When cubic calcium hexafluorozirconate (space group Fm-3m, no. 225) is calculated with PET-MAD-S 1.6+D3(BJ) (machine-learned potential), the cell volume per atom is 19.3 Å3/atom.
When In3AlP2N2 (space group Pmm2) is calculated with PBEsol, the cell volume per atom is 18.5 Å3/atom.
We ran GAM on SnGe6C (space group R3m, no. 160) and found that its cell volume per atom is 23.0 Å3/atom.
We ran rev-vdW-DF2 on Ge4SSeTe2 (space group R3m, no. 160) ((0001) biaxial strain, ε = -0.5%) and found that its cell volume per atom is 25.4 Å3/atom.
When TiSi3O8 (space group P2/m, no. 10) is calculated with PBEsol, the cell volume per atom is 8.5 Å3/atom.
We ran PBEsol on Hf2Al (space group I4/mcm, no. 140) and found that its cell volume per atom is 19.8 Å3/atom.
We ran PBEsol on Ga3AlAsSb2P (space group Pm) and found that its cell volume per atom is 24.8 Å3/atom.
We ran r2SCAN on HfNbTi2N2 (space group Pm, no. 6) and found that its cell volume per atom is 13.3 Å3/atom.
We ran r2SCAN+SOC on Mg3La3AlGa2Si3 (space group C2, no. 5) and found that its cell volume per atom is 23.7 Å3/atom.
We ran PET-MAD-S 1.6 (machine-learned potential) on MgGeN2 (magnesium germanium nitride) (space group R3m, no. 160) (+1% uniaxial strain parallel to [0001]) and found that its cell volume per atom is 12.0 Å3/atom.
We ran PET-MAD-S 1.6 (machine-learned potential) on Ni2PdS4 (space group Cmmm, no. 65) (P = 6 GPa) and found that its cell volume per atom is 14.7 Å3/atom.
We ran PET-OMat-S (machine-learned potential) on WAs2 (tungsten diarsenide) (space group C2/m, no. 12) (+2% uniaxial strain parallel to [010]) and found that its cell volume per atom is 17.5 Å3/atom.
When HfZrO4 (HZO) (space group I-4m2, no. 119) (P = 5 GPa) is calculated with r2SCAN, the cell volume per atom is 13.8 Å3/atom.
We ran optB86b-vdW on Hf3Au2 (space group I4/mmm, no. 139) and found that its cell volume per atom is 19.7 Å3/atom.
Measurements on InVO4 (Cmcm) find a volume of 13.53 Å³/atom (diffraction). We ran r2SCAN+D3(BJ)-ATM on InVO4 (indium vanadate) (space group I4_1/amd, no. 141) and found that its cell volume per atom is 12.2 Å3/atom.
When ScCu4Al (space group F-43m, no. 216) is calculated with r2SCAN+rVV10, the cell volume per atom is 13.5 Å3/atom.
When PtAuAgZn (space group P4mm, no. 99) is calculated with HSE03+SOC, the cell volume per atom is 15.9 Å3/atom.
When AgCNS (C2/c) is measured, the volume is 18.00 Å³/atom (293 K, diffraction). We ran r2SCAN on AgCNS (space group R3m, no. 160) and found that its cell volume per atom is 22.7 Å3/atom.
We ran HSE06 on KScMnCl6 (space group P312) and found that its cell volume per atom is 29.0 Å3/atom.
We ran HSE06 on WSn (space group I4/mmm, no. 139) and found that its cell volume per atom is 20.4 Å3/atom.
As measured, YPtSb (F-43m) has a volume of 23.05 Å³/atom (diffraction). When half-Heusler yttrium platinum antimonide is calculated with PBEsol, the cell volume per atom is 23.2 Å3/atom.
We ran PBEsol on Rb3ClBr2 (space group P-3m1, no. 164) (P = 0.5 GPa) and found that its cell volume per atom is 37.1 Å3/atom.
When LaZnIn2 (space group P4/mmm, no. 123) is calculated with PET-OMat-S (machine-learned potential), the cell volume per atom is 25.9 Å3/atom.
We ran PBEsol on Ge9C (space group R3m, no. 160) and found that its cell volume per atom is 20.7 Å3/atom.
We ran HSE03 on MgHgZn2Te4 (space group P3m1, no. 156) and found that its cell volume per atom is 31.9 Å3/atom.
When HgZn2S2Se (space group Cm, no. 8) is calculated with LDA, the cell volume per atom is 21.5 Å3/atom.
When Ti2AgB2 (space group Cmmm) is calculated with PBEsol, the cell volume per atom is 11.6 Å3/atom.
When VInO2 (space group R-3m, no. 166) is calculated with PBEsol, the cell volume per atom is 12.9 Å3/atom.
When WPtAgAl (space group F-43m, no. 216) is calculated with r2SCAN, the cell volume per atom is 15.4 Å3/atom.
As measured, unstrained NbS (P63/mmc) has a volume of 15.42 Å³/atom (diffraction). When NiAs-type niobium monosulfide ((10-10) biaxial strain, ε = +1.5%) is calculated with HSE06, the cell volume per atom is 15.5 Å3/atom.
When 1T-SiTe2 (space group P-3m1) (-1.2% biaxial strain in the (0001) plane) is calculated with r2SCAN+rVV10, the cell volume per atom is 27.5 Å3/atom.
When CdHgZn2Se4 (space group Cm, no. 8) (+2% uniaxial strain parallel to [100]) is calculated with PBEsol, the cell volume per atom is 25.4 Å3/atom.